DFT results

ferroelectric LiNbO3 (R3c)
functional: vdW-DF2
bulk modulus K: 105 GPa
experiment: bulk modulus = 112 GPa

FeGe(OH)6 (P1)
functional: HSEsol
bulk modulus K: 93 GPa
experiment: FeGe(OH)6 (tetragonal stottite, P42/n): bulk modulus = 78.4 GPa (single crystal, 300 K, high-pressure single-crystal X-ray diffraction)

K₂MgC₂O₆ (R-3m, No. 166)
functional: MS2
bulk modulus K: 61 GPa
experiment: bulk modulus = 57 GPa (single crystal, synchrotron single-crystal XRD in a diamond-anvil cell)

rutile FeF₂ (P4₂/mnm, No. 136)
functional: r2SCANh
bulk modulus K: 113 GPa
experiment: bulk modulus = 100 GPa (rutile, single crystal, 298 K, isothermal, high-pressure X-ray diffraction)

silver gold telluride AgAuTe₄ (P2/c, No. 13)
functional: MS2
bulk modulus K: 32 GPa
experiment: bulk modulus = 41.1 GPa (low-pressure monoclinic P2/c, single crystal, 300 K, high-pressure XRD)

cubic perovskite ZnKF₃
functional: r2SCAN+D3
bulk modulus K: 87 GPa
experiment: bulk modulus = 79.97 GPa (perovskite, 295 K, adiabatic, ultrasonic pulse)

mullite-type PbAlO₄B
functional: r2SCAN, Reuss's bound, as under hydrostatic pressure
bulk modulus K: 78 GPa

dreyerite (VBiO₄)
functional: BLYP, Reuss's bound, as under hydrostatic pressure
bulk modulus K: 96 GPa
experiment: VBiO4 (C2/c): bulk modulus = 150 GPa

Ba4Ru3O10 (Cmce)
functional: optB86b-vdW
bulk modulus K: 109 GPa
experiment: bulk modulus = 113.3 GPa (X-ray diffraction to 5.4 GPa)

praseodymium aluminum oxide PrAlO₃ (R-3c, No. 167)
functional: MS2
bulk modulus K: 206 GPa

mullite-type Mn₂BiO₅
functional: DFT (LDA)
bulk modulus K: 177 GPa
experiment: bulk modulus = 138 GPa (synchrotron powder XRD in diamond anvil cell)

xenotime TbPO₄
functional: AM05
bulk modulus K: 143 GPa

cubic AlSb
functional: LAK
bulk modulus K: 52 GPa
experiment: bulk modulus = 57.3 GPa (4-coordinated)

AlB2-type VB₂
functional: r2SCAN0
bulk modulus K: 325 GPa
experiment: bulk modulus = 322 GPa

cubic NbKO₃
functional: AM05
bulk modulus K: 186 GPa
experiment: NbKO3 (perovskite, Amm2): bulk modulus = 138 GPa

awaruite (Ni₃Fe)
functional: r2SCAN+D3
bulk modulus K: 219 GPa

stibnite Sb2S3 (Pnma)
functional: rVV10
bulk modulus K: 31 GPa
experiment: bulk modulus = 27.2 GPa (300 K, synchrotron powder XRD)

Ti2GaN (P63/mmc)
functional: vdW-DF-cx
bulk modulus K: 170 GPa
experiment: bulk modulus = 189 GPa (hexagonal, fit to compression data up to about 50 GPa)

A15 SnNb₃ (Pm-3n, No. 223)
functional: vdW-DF-cx
bulk modulus K: 177 GPa
experiment: bulk modulus = 154 GPa (300 K)

ZrB12 (Fm-3m)
functional: DFT (PBE)
bulk modulus K: 234 GPa
experiment: bulk modulus = 234 GPa (from elastic constants measured at low temperature)

molybdenum nitride Mo₂N (I4₁/amd, No. 141)
functional: rVV10
bulk modulus K: 286 GPa
experiment: Mo2N (phase not stated): bulk modulus = 301 GPa

CeOs4P12 (Im-3)
functional: DFT (PBEsol)
bulk modulus K: 192 GPa
experiment: bulk modulus = 150 GPa (filled skutterudite, LaFe4P12 type, x-ray diffraction)

copper hydride CuH (P6₃mc, No. 186)
functional: SCAN
bulk modulus K: 121 GPa
experiment: bulk modulus = 72.5 GPa (298 K, DAC XRD compression)

orthorhombic ZrCaO₃
functional: MS2
bulk modulus K: 161 GPa
experiment: bulk modulus = 154 GPa (GdFeO3-type perovskite, isothermal, from high-pressure compression)

antiferroelectric KCN
functional: HSE06+D3
bulk modulus K: 19 GPa
experiment: KCN (NaCl type, Fm-3m): bulk modulus = 14.3 GPa

orthorhombic FeGdO₃
functional: revPBE+D3, under hydrostatic pressure
bulk modulus K: 169 GPa
experiment: bulk modulus = 182 GPa (FeGdO3-type perovskite, isothermal, from high-pressure compression)

cerium nickel carbide CeNiC₂ (Amm2, No. 38)
functional: PBE0
bulk modulus K: 148 GPa

ferroelectric NaNO₂
functional: r2SCAN+rVV10
bulk modulus K: 34 GPa
experiment: bulk modulus = 21.9 GPa (single crystal, X-ray diffraction in a diamond anvil cell)

gray As
functional: vdW-DF3-opt2, Reuss's bound, as under hydrostatic pressure
bulk modulus K: 40 GPa
experiment: bulk modulus = 41.2 GPa (single crystal, single-crystal X-ray diffraction in helium at room temperature)

layered perovskite Sr2RuO4 (I4/mmm)
functional: r2SCAN0
bulk modulus K: 153 GPa

RhAs3 (Im-3)
functional: optB86b-vdW
bulk modulus K: 122 GPa
experiment: bulk modulus = 130 GPa (skutterudite)

rocksalt KI
functional: SCAN
bulk modulus K: 13 GPa
experiment: bulk modulus = 11.7 GPa (rocksalt, 293 K)